- rhombohedral ordered HgSe0.4Te0.6 (R3m), ε_biax = +1% in the (001) plane: Stillinger-Weber (force field) volume per atom 32 A^3/atom
- tetragonal SiC3 (P-4m2), ε_biax = +4.5% in the (001) plane: DFT-LDA (remark: without LO-TO splitting) highest Γ-point phonon frequency 1008 cm⁻¹
- trigonal Pb2SnSe3 (P-3m1), external pressure of 3 GPa: r²SCAN (remark: doubtful: the gap is so narrow that the bands may be crossed or inverted) theoretical E_g (direct) 0.069 eV; vs experiment: Pb2SnSe3 (alloy, Fm-3m): band gap 0.1 eV (film, doped, 2 K, infrared Landau-level magneto-spectroscopy)
- cubic perovskite CsSnI3, under uniaxial strain of -1.2% in the [111] direction: GLLB-SC theoretical E_g (direct) 0.745 eV
- hexagonal AlWN2 (P63/mmc): SevenNet-l3i5 (machine-learned potential) volume per atom 10 A^3/atom
- β-K2SO4-type Ba2SiO4: revPBE theoretical E_g (direct) 5.007 eV
- trigonal ordered Cd0.5Zn0.5Te (P3m1): PET-OMat-S (machine-learned potential) (remark: without LO-TO splitting) highest Γ-point phonon frequency 164 cm⁻¹
- VZn2Ge (P4/mmm): GGA-PBE volume per atom 14 A^3/atom
- α-Cs3Sb2Cl9 (P321), (11-20) plane strained biaxially by -2.25%, remaining dimensions unchanged: GGA-PBE m_e* 0.98 mₑ
- monoclinic FeCo2PtB4 (Pm): revPBE (remark: doubtful: it includes the strain energy of another functional's geometry) formation enthalpy -0.2 eV per atom
- monoclinic NbMo2CrN4 (P2/m), ε_biax = -1.5% in the (100) plane: AM05 density of states N(E) averaged over approximately E_F ± 0.2 eV 0.545 states/eV per atom, largest atomic spin magnetic moment 0.000 Bohr magnetons
- tetragonal InAlO3 (I4/mcm): vdW-DF-cx volume per atom 10 A^3/atom
- cubic CsPbF3 (Pm-3m), -1.5% biaxial strain in the (001) plane: HSE06@PBE theoretical band gap 3.4 eV
- P2Se3, sheet, uniaxially strained in-plane by -1%, normal to a shortest lattice vector: GGA-PBEsol m_e* 0.89 mₑ
- rhombohedral LuAu3Al7 (R-3c): GGA-PBE volume per atom 18 A^3/atom; vs experiment: volume 17.52 Å³/atom (diffraction)
- Mg5Co9P7 (P-6), +1% uniaxial strain along [0001]: PET-OMat-S (machine-learned potential) E_strain 0.491 meV/atom, uniaxial stress σ (positive in tension) 1.303 GPa